DFT results

rhombohedral BiSbTe3 (R3m), two-dimensional (2D) nanosheet, layer count 3 | revPBE+D3(BJ) (remark: doubtful) | electron affinity χ: 4.21 eV
WSSe, sheet | HSE | electron affinity χ: 3.47 eV
beta-AlGaO3, (100) face, 11.8 Å thick film | GGA-PBEsol | electron affinity χ: 3.95 eV
stishovite (silicon(IV) oxide) (P42/mnm), (100) face, 6.4 Å thick film | GGA-PBE | electron affinity χ: 4.17 eV [experiment: SiO2 (amorphous): electron affinity = 0.9 eV (300 K, approximate)]
monoclinic GaInN2 (Cm), (010) face, 8.4 Å thick film | HSE06@PBE | electron affinity χ: 4.47 eV
orthorhombic hafnium zirconate (Cmmm), (010) face, 13.8 Å thick film | HSE06@PBE | electron affinity χ: 3.15 eV
As2Te3 (C2/m), sheet, 2 layers | HSE | electron affinity χ: 4.16 eV
thortveitite-type Mg2As2O7 (C2/m), (110) surface, 15.5 Å film | GGA-PBE | electron affinity χ: 4.32 eV
Cd4HgTe5 (Imm2), (100) surface, 9.2 Å film | GGA-PBE | electron affinity χ: 3.91 eV
rhombohedral BrClTl2 (R-3m), (11-20) face, 4.5 Å thick film | GGA-PBEsol | electron affinity χ: 2.26 eV
orthorhombic silver indium disulfide (Pna21), (010) face, 8.2 Å thick film | SCAN | electron affinity χ: 4.50 eV
rock-salt rubidium chloride (Fm-3m), (001) face, 13.1 Å thick film | DFT-LDA | electron affinity χ: 1.68 eV [experiment: RbCl (Fm-3m): electron affinity = 0.5 eV (film, photoelectric yield with synchrotron radiation)]
tetragonal lanthanum orthoniobate (I41/a), (001) face, 5.7 Å thick film | GGA-PBEsol | electron affinity χ: 2.63 eV
rhombohedral AuCu3O2 (R-3m), (0001) face, 5.8 Å thick film | GGA-PBEsol | electron affinity χ: 5.12 eV
monoclinic MoSTe3W (Cm), two-dimensional (2D) nanosheet, layer count 3 | HSE06@PBE (remark: doubtful) | electron affinity χ: 4.29 eV
α-cadmium(II) sulfate, (100) face, 13.0 Å thick film | DFT-LDA | electron affinity χ: 5.14 eV
rhombohedral BeP2Si (R3m), (11-20) face, 10.8 Å thick film | PBE+D3 | electron affinity χ: 4.92 eV
zinc-blende GeSi, (110) face, H-terminated 13.7 Å slab | HSE06@PBE | electron affinity χ: 3.27 eV
trigonal HfSe8Zr3 (P-3m1), two-dimensional (2D) nanosheet, 1L nanosheet | PBE+D3(BJ) | electron affinity χ: 5.13 eV
AlLi2O4V, (100) slab, thickness t ≈ 10 Å (ordered-cell indices), Co substitution at the outermost V sites | GGA-PBEsol | electron affinity χ: 3.52 eV
α-lithium metaaluminate (R-3m), (11-20) face, 12.7 Å thick film | PBEsol+D3 | electron affinity χ: 2.28 eV
θ-Al2O3 (C2/m), (100) surface, 5.8 Å film | RPBE | electron affinity χ: 2.63 eV [experiment: Al2O3 (phase not stated): electron affinity = 1.35 eV]
TiSnS4 (Imma), (110) surface, 10.2 Å film | HSE | electron affinity χ: 5.21 eV
Pb2ZrTiO6 (Amm2), (010) surface, 4.0 Å film | HSEsol | electron affinity χ: 3.27 eV
hexagonal delafossite copper scandium oxide, (11-20) face, 4.9 Å thick film | GGA-PBE | electron affinity χ: 2.21 eV
MgZn3O4 (Cm), (010) surface, 4.9 Å film | HSE06@PBE | electron affinity χ: 3.65 eV
trigonal Ge3SSeTe (P3m1), (11-20) face, 5.9 Å thick film | r²SCAN | electron affinity χ: 4.27 eV
ScAlN2 (P3m1), (11-20) surface, 10.0 Å film | GGA-PBE | electron affinity χ: 2.09 eV
cubic BrSW (F-43m), (001) face, 5.0 Å thick film | GGA-PBE | electron affinity χ: 4.14 eV
tetragonal LiPSiZr (P4/nmm), (100) face, 3.5 Å thick film | DFT-LDA | electron affinity χ: 3.59 eV
monoclinic S3Se5Sn4 (Pm), two-dimensional (2D) nanosheet, 1L nanosheet | PBE+D3(BJ) (remark: doubtful) | electron affinity χ: 5.15 eV
orthorhombic AlAs2Ga2Sb (Imm2), (100) face, 4.1 Å thick film | GGA-PBEsol | electron affinity χ: 3.97 eV